compound	symmetry	case	theory	result	lab value
C20H14N4	P-1	-	HSE06+D3	calculated band gap 2.7 eV	-
B-O$_{5}$Ta$_{2}$	-	-	DFT (PBEsol)	cell volume per atom 12 Å³ per atom	O5Ta2 (Pmmm): volume = 12.73 Å³/atom (diffraction)
cinnabar CdTe	P3121	+2.4% shear strain between [11-20] and [0001]	Stillinger-Weber (force field)	E$_{strain}$ 0.122 meV atom⁻¹; shear component of the stress tensor -0.004 GPa	-
WZrTe4	Cmm2	-	rev-vdW-DF2	density of states N(E) averaged over approximately E$_{F}$ ± 0.2 eV 0.611 states/eV per atom	-
ordered Mg$_{0.5}$Cd$_{0.5}$Se	Amm2, No. 38	-	r2SCAN meta-GGA	cell volume per atom 29 Å³ per atom	-
As$_{2}$CdNa$_{4}$	R$\bar{3}$m, No. 166	-	GW (G0W0 from r²SCAN)	calculated band gap 1.4 eV	-
Ca$_{2}$CoNi$_{3}$P$_{4}$	P$\bar{4}$m2, No. 115	-	DFT (PBEsol)	density of states N(E) averaged over approximately E$_{F}$ ± 0.2 eV 0.616 states/eV per atom; spin polarisation in the vicinity of the Fermi level -16.44 %; highest spin magnetic moment among all atomic sites 0.792 μ_B	-
MgZrCu	P4/nmm	-	HISS	cell volume per atom 19 Å³ per atom	-